Within LDA, Ir3Co4(11-20) surface (space group R-3m) (t_film = 5.2 Å) (remark: doubtful: it includes the strain energy of another functional's geometry) is found to have a surface energy of 3.50 J/m². Y4PtIn3(110) surface (space group P4/mmm) (t_film = 5.0 Å) was studied in HSE06, where its density of states within about 0.2 eV of the Fermi level equals 0.664 states/eV per atom. Within HSE06, In5AlAs6 (space group C2) is found to have a calculated widest gap near the Fermi level of 0.774 eV and a calculated gap between filled and empty levels of 0.774 eV. Within r2SCAN, Mg3Pt4Zn (space group I4/mmm) is found to have a density of states within about 0.4 eV of the Fermi level of 0.234 states/eV per atom. Ge substituting for P in rock-salt InP (space group Fm-3m) (1 in 16) was studied in r2SCAN, where its density of states within about 0.4 eV of the Fermi level equals 0.441 states/eV per atom. Sb substituting for Hg in cinnabar-type mercury(II) oxide (1 out of 12) was studied in LDA, where its substitution energy equals -1.38 eV. Within PBEsol, K3NaAu2Bi2 (space group Pm) is found to have a shear modulus (Hill average) of 8.14 GPa, a Young's modulus (Hill average) of 21.33 GPa and a Poisson's ratio (Hill average) of 0.309. Al6Te7Se (space group Pm) was studied in SG4 (remark: doubtful: it includes the strain energy of another functional's geometry), where its formation energy equals -0.34 eV per atom. Mn3Si4 (space group I4/mmm) was studied in r2SCAN, where its magnetic moment equals 0.12 μB per atom. S substituting for Te in CsNaHgTe2 (space group C2/m) (1 out of 12) was studied in r2SCAN, where its calculated widest gap near the Fermi level equals 2.035 eV and its calculated gap between filled and empty levels equals 2.035 eV. WNbVCrC3 (space group Pm) was studied in HSEsol, where its density of states within about 0.4 eV of the Fermi level equals 0.437 states/eV per atom. Within PBEsol, a neutral Nb-on-Fe antisite defect in LiNbFeSn (space group F-43m) (supercell size: 32 atoms) (remark: doubtful) is found to have a net spin moment of the cell of 0.378 μB and a largest spin moment on one atom of 0.064 μB. P substituting for Te (site 5 of 5) in Zn8Se3Te5 (space group P3m1) (1 out of 15) was studied in PET-OMat-S (machine-learned potential), where its substitution energy equals 0.71 eV. A neutral Ag-site vacancy in CaAg2IrF8 (space group P2/m) (36-atom cell, μi = μi(pure element)) was studied in r2SCAN (remark: doubtful), where its formation energy equals 0.96 eV. Y3RhPd2InSn2(110) surface (space group Amm2) (t_film = 3.6 Å) was studied in PBEsol, where its surface energy equals 1.32 J/m². The (100) surface of MoCr3Rh4 (space group I4/mmm) (9.3 Å film) was studied in SevenNet-l3i5 (machine-learned potential) (remark: not the ground state), where its surface energy equals 2.01 J/m². Within r2SCAN, a neutral Al-site vacancy (site 1 of 4) in Al7P2As5 (space group I-4m2) (supercell size: 70 atoms) is found to have a net spin moment of the cell of 3 μB and a largest spin moment on one atom of 0.319 μB. VSe2H (space group R3m) was studied in HSE06+BSE, where its median energy of the optical transitions equals 3.423 eV. Within r²SCAN+SOC, Mg substituting for Cu in Cu2SnTe3 (space group Cm) (1 out of 10) is found to have a density of states within about 0.4 eV of the Fermi level of 0.289 states/eV per atom. Ca substituting for Sr in antiperovskite Sr3SnO (space group Pm-3m) (1 out of 24) was studied in r2SCAN, where its lattice constant a equals 5.135 Å, its mean distance from the doped site to its 2 nearest neighbours equals 2.458 Å and its change in volume per atom equals -0.743 %. Within r2SCAN, a neutral Ag-site vacancy (site 2 of 3) in Ag3Te (space group C2/m) (supercell size: 32 atoms) is found to have a density of states within about 0.4 eV of the Fermi level of 0.182 states/eV per atom. Experiment gives undoped MoO3 (Pnma) a band gap of 2.8 eV (powder, diffuse reflectance). Se substituting for Mo in molybdenum(VI) oxide-II (space group P21/m) (12.5% Se doping) was studied in DD-r²SCANH, where its calculated widest gap near the Fermi level equals 3.660 eV and its calculated gap between filled and empty levels equals 3.660 eV. Experiment gives Zn0.75Mg0.25S (alloy, P63mc) a band gap of 3.95 eV (film, 300 K, optical transmission). A neutral S-site vacancy (site 8 of 8) in MgZn3S4 (space group P3m1) (supercell size: 48 atoms) was studied in DD-r²SCANH, where its calculated widest gap near the Fermi level equals 3.401 eV and its calculated gap between filled and empty levels equals 3.401 eV. A neutral Se-site vacancy in Y2CuSe (space group P21/m) (32-atom cell, μi = μi(pure element)) was studied in PET-OMAD-S (machine-learned potential), where its formation energy equals 4.19 eV. Ni substituting for Cu in hexagonal beta-CuCNS (1 out of 8) was studied in PBEsol+DMFT, where its largest lasting moment of a d shell in the paramagnet equals 0.908 μB and its largest instantaneous moment of a d shell equals 1.058 μB. A neutral Te-site vacancy in Ba2La2CoTe2O12 (space group R-3) (supercell size: 38 atoms) was studied in PBEsol, where its net spin moment of the cell equals 8 μB and its largest spin moment on one atom equals 2.683 μB. NaAlSi(100) surface (space group P4/nmm) (t_film = 8.2 Å) was studied in r2SCAN, where its mean distance to the nearest neighbour equals 2.689 Å, its distance between the film's outermost nuclei equals 6.168 Å and its shortest distance between two atoms equals 2.425 Å. Within HSE06, the (10-10) surface of W2Fe3Si (space group P63/mmc) (8.1 Å film) is found to have a calculated band gap of 0.00 eV. Within HSE06, Au3TaSe3S (space group R3m) is found to have a shear modulus (Hill average) of 17.45 GPa, a Young's modulus (Hill average) of 44.29 GPa, an energy of mixing from Au3TaSe4 and Au3TaS4 in the P-43m structure of -2.878 meV/atom, a Poisson's ratio (Hill average) of 0.269, a longitudinal speed of sound in a polycrystal of 2.675 km/s and a transverse speed of sound in a polycrystal of 1.503 km/s. MoFe4 (space group I4/m) was studied in r²SCAN+rVV10 (remark: doubtful), where its magnetic moment equals 1.79 μB per atom. A (001)-oriented surface of BaHfS3 (barium hafnium sulfide) (space group Pnma) (t_film = 10.4 Å) was studied in PBEsol (remark: doubtful: the cells may differ in a second way, such as a distortion that only some of them made, so their differences needn't come from the stated change), where its ionization energy equals 5.83 eV. MgCu2SiS4(100) surface (space group I-42m) (t_film = 10.8 Å) was studied in PBEsol, where its electron affinity equals 4.51 eV.